First-principles data

Task: estimate the HSE result for Ba3SrSb2O9 [No. 164].
Answer: theoretical Eg (direct) 2.89 eV, theoretical E_gap with SO coupling 2.73 eV and theoretical lowest direct bandgap including spin-orbit interaction 2.86 eV

Q: What does r²SCAN+rVV10 give for C8H4N2S2 [No. 14]?
A: The theoretical Eg (direct) is 3.06 eV.

Q: What does HSE give for C4H3N3O4Zn [No. 29]?
A: The theoretical Eg (direct) is 3.35 eV and the theoretical E_gap with SO coupling is 3.35 eV.

Task: estimate the HSE result for KPt(PO4)2 [No. 147].
Answer: theoretical Eg (direct) 0.32 eV

Task: estimate the HSE result for CaGdCuTe3 [Cmcm].
Answer: theoretical Eg (direct) 1.41 eV and theoretical E_gap with SO coupling 0.89 eV

Task: estimate the HSE result for MgPd2PtO6 [Cmmm].
Answer: theoretical Eg (direct) 0.48 eV, theoretical E_gap with SO coupling 0.29 eV and theoretical lowest direct bandgap including spin-orbit interaction 0.29 eV

Task: estimate the HSE result for C26H39Cl2N2O4Y [No. 5].
Answer: theoretical Eg (direct) 4.05 eV and theoretical E_gap with SO coupling 4.05 eV

Task: estimate the HSE result for TiSeO3F2 [P21/c].
Answer: theoretical Eg (direct) 4.46 eV and theoretical E_gap with SO coupling 4.43 eV

Task: estimate the HSE result for ordered CdTe0.8S0.2 [No. 160].
Answer: theoretical Eg (direct) 1.13 eV, theoretical E_gap with SO coupling 0.83 eV and theoretical lowest direct bandgap including spin-orbit interaction 0.83 eV

Q: What does GW (G₀W₀@r²SCAN) give for 2H-molybdenum sulfide selenide [No. 186]?
A: The theoretical Eg (direct) is 1.94 eV, the renormalisation factor Z at the valence-band maximum is 0.74, the QP renormalization factor Z_CBM is 0.76, the theoretical E_gap with SO coupling is 1.28 eV and the theoretical lowest direct bandgap including spin-orbit interaction is 1.88 eV.
When MoSeS (Janus 1H monolayer, P3m1) is measured, the optical gap is 1.75 eV (monolayer, 77 K, photoluminescence).

Task: estimate the HSE result for InPa(BO3)2 [C2/c].
Answer: theoretical Eg (direct) 3.03 eV, theoretical E_gap with SO coupling 2.87 eV and theoretical lowest direct bandgap including spin-orbit interaction 2.88 eV

Q: What does HSE give for GeVO4 [No. 82]?
A: The theoretical Eg (direct) is 2.88 eV.

Q: What does HSE give for C14H11Br2Cu2N5 [No. 2]?
A: The theoretical Eg (direct) is 1.55 eV and the theoretical E_gap with SO coupling is 1.55 eV.

Task: estimate the r²SCAN+rVV10 result for C7H10CuO10 [No. 2].
Answer: theoretical Eg (direct) 1.71 eV

Task: estimate the HSE result for Pm3AgO6 [No. 2] (remark: 4f levels left out).
Answer: theoretical Eg (direct) 2.62 eV

Q: What does HSE give for TlF5 [No. 8]?
A: The theoretical Eg (direct) is 4.62 eV, the theoretical E_gap with SO coupling is 4.61 eV and the theoretical lowest direct bandgap including spin-orbit interaction is 4.61 eV.

Task: estimate the HSE result for CuZnNiF6 [No. 102].
Answer: theoretical Eg (direct) 4.19 eV

Q: What does HSE give for ZrAuIn [No. 216]?
A: The theoretical Eg (direct) is 0.89 eV, the theoretical E_gap with SO coupling is 0.58 eV and the theoretical lowest direct bandgap including spin-orbit interaction is 0.85 eV.

Q: What does HSE give for KYbS2 [No. 166]?
A: The theoretical Eg (direct) is 2.24 eV.

Task: estimate the r²SCAN result for Tb2Au5F21 [P-1] (remark: 4f levels left out).
Answer: theoretical Eg (direct) 2.38 eV, theoretical E_gap with SO coupling 2.24 eV and theoretical lowest direct bandgap including spin-orbit interaction 2.24 eV

Task: estimate the HSE result for rock-salt radium oxide.
Answer: theoretical Eg (direct) 3.12 eV, theoretical E_gap with SO coupling 2.97 eV and theoretical lowest direct bandgap including spin-orbit interaction 2.97 eV

Q: What does HSE give for GaSb [R-3m]?
A: The theoretical Eg (direct) is 0.82 eV, the theoretical E_gap with SO coupling is 0.33 eV and the theoretical lowest direct bandgap including spin-orbit interaction is 0.58 eV.
In the lab, GaSb (sphalerite, F-43m) shows a band gap of 0.7 eV. In the lab, GaSb (zinc-blende, F-43m) shows a band gap of 0.68 eV (direct).

Q: What does HSE give for Tl3Pm2YSe6 [No. 12] (remark: 4f levels left out)?
A: The theoretical Eg (direct) is 2.31 eV, the theoretical E_gap with SO coupling is 1.66 eV and the theoretical lowest direct bandgap including spin-orbit interaction is 2.11 eV.

Q: What does r²SCAN+rVV10 give for Tl3Mn2USe6 [No. 12]?
A: The theoretical Eg (direct) is 0.62 eV and the theoretical E_gap with SO coupling is 0.55 eV.

Q: What does HSE give for Cs2Tm2HfTe6 [No. 12] (remark: 4f levels left out)?
A: The theoretical Eg (direct) is 1.99 eV, the theoretical E_gap with SO coupling is 1.11 eV and the theoretical lowest direct bandgap including spin-orbit interaction is 1.62 eV.

Task: estimate the HSE result for Ag3(AsF6)F2 [C222].
Answer: theoretical Eg (direct) 3.11 eV and theoretical E_gap with SO coupling 3.06 eV

Q: What does HSE give for KLu(SeO4)2 [No. 148]?
A: The theoretical Eg (direct) is 6.00 eV and the theoretical E_gap with SO coupling is 5.97 eV.

Task: estimate the HSE result for Ag3PdCl6F2 [C2/m].
Answer: theoretical Eg (direct) 0.30 eV

Task: estimate the HSE result for SrSb2F10 [No. 9].
Answer: theoretical Eg (direct) 5.11 eV, theoretical E_gap with SO coupling 4.88 eV and theoretical lowest direct bandgap including spin-orbit interaction 5.11 eV

Task: estimate the HSE result for C21H14F2OS [P21].
Answer: theoretical Eg (direct) 3.45 eV and theoretical E_gap with SO coupling 3.38 eV

Task: estimate the HSE result for MgF2·2H2O [C2/m].
Answer: theoretical Eg (direct) 7.70 eV and theoretical E_gap with SO coupling 7.70 eV

Q: What does HSE give for TiSb3(PO4)6 [No. 146]?
A: The theoretical Eg (direct) is 1.38 eV and the theoretical E_gap with SO coupling is 1.24 eV.